DFT results

PBEsol gives Y5Pb3 [P63/mcm] (+1% biaxial strain in the (10-10) plane) a volume of 28.8 Å³/atom.
PBEsol predicts that CsKBrI [P4mm] (+1% biaxial strain in the (100) plane) (remark: without LO-TO splitting) has a highest zone-center phonon frequency of 94 cm-1.
LDA gives tetragonal Nb₂O₉PbSb₂ [#139] a mean electron effective mass of 0.45 m_e.
LDA predicts that ScInN2 [P4/mmm] has an elastic constant C33 of 337.1 GPa and an elastic constant C44 of 132.8 GPa.
PBEsol predicts that cubic GeO₃Ti has a calculated band gap of 2.02 eV.
PBEsol predicts that hexagonal GePd₂ [#194] (at p = 6 GPa) has a density of states within about 0.2 eV of the Fermi level of 0.495 states/eV per atom.
Experiment gives Gd2O3 (Ia-3) a volume of 15.70 Å³/atom (diffraction). MACE-MPA-0 (machine-learned potential) predicts that hexagonal Gd₂O₃ [#164] has a volume of 14.4 Å³/atom.
r2SCAN gives orthorhombic CoNiSn₂ [#25] a net magnetic moment of 0.26 μB/atom.
rVV10 gives GaAlNP [Pmm2] (+0.5% biaxial strain in the (010) plane) a calculated band gap of 0.00 eV.
BLYP+D3 gives trigonal Al₂InSb₃ [#156] an elastic Debye temperature of 254.1 K.
PBE predicts that monoclinic Co₃Cu₂ [#12] has a net magnetic moment of 0.97 μB/atom.
WC gives rhombohedral AgCu₂Ni [#166] a formation energy of 0.15 eV/atom.